Zr₂CSb (P6₃/mmc, #194) | SevenNet-l3i5 (machine-learned potential) | lowest zone-center optical phonon frequency (negative if imaginary) 49.93 1/cm
KBe₂BO₃F₂ (R32, #155), (101̄0) biaxial strain, ε = -1.5% | PBEsol (remark: without LO-TO splitting) | ω_max(Γ) 1319 1/cm
SrAg₂Al₃ (P6/mmm, #191) | HISS | elastic stiffness constant C33 159.0 GPa | elastic stiffness constant C44 54.24 GPa | Poisson's ratio from the Hill-averaged bulk and shear moduli 0.204 | longitudinal sound speed in the polycrystalline material 5.213 km/s | shear sound speed (polycrystalline) 3.178 km/s | Debye temperature from elastic wave velocities 382.9 K
Ti₄Ru (R3̄m, #166) | HISS | calculated electronic band gap 0.00 eV
Au₅Ag (P4/mmm, #123) | r2SCAN+rVV10 | mean atomic volume 17.2 Å³ per atom
GaAl4As5 (I-4m2) | TASK (remark: doubtful) | electron band mass 0.30 mₑ
tetragonal BaTiO3 (P4mm), -1.6% biaxial strain in the (110) plane | PBEsol (remark: without LO-TO splitting) | ω_max(Γ) 506 1/cm [experiment: unstrained BaTiO3 (P4mm): highest zone-centre phonon = 519 cm⁻¹ (polycrystal, Raman)]
Ca₄Cd (I4/m, #87) | PBEsol | mean atomic volume 35.2 Å³ per atom
YIr₃B₂ (P6/mmm, #191) | r2SCAN-L | N(E) within ~0.2 eV of EF 0.323 states/eV per atom
Ni₂InF₈ (C2/m, #12) | vdW-DF-cx (remark: not the ground state) | calculated electronic band gap 0.00 eV
ZnTa₂O₆ (C2, #5) | HSE06 | calculated electronic band gap 5.68 eV [experiment: ZnTa2O6 (Pbcn): band gap = 4.36 eV]
Sr4MgAg (P4/mmm) | PBEsol | N(E) within ~0.2 eV of EF 1.013 states/eV per atom | polycrystalline shear modulus in the Voigt-Reuss-Hill approximation 11.95 GPa | Hill-averaged Young's modulus 29.68 GPa | elastic stiffness constant C11 39.51 GPa | elastic stiffness constant C12 6.89 GPa | elastic stiffness constant C13 12.70 GPa
Sr₂PdTeO₆ (C2/m, #12) | TASK | hole effective mass (harmonic mean over directions) 2.913 mₑ
CrNbC₂ (Pmm2, #25) | r2SCAN | N(E) within ~0.2 eV of EF 0.761 states/eV per atom | avg. Fermi velocity vF 2.659 10⁵ m/s
MoCuNi₂ (I4/mmm, #139) | PBEsol | formation energy 0.06 eV atom⁻¹
Na₂SrOsO₆ (Fm3̄m, #225) | PBEsol | formation energy -1.57 eV atom⁻¹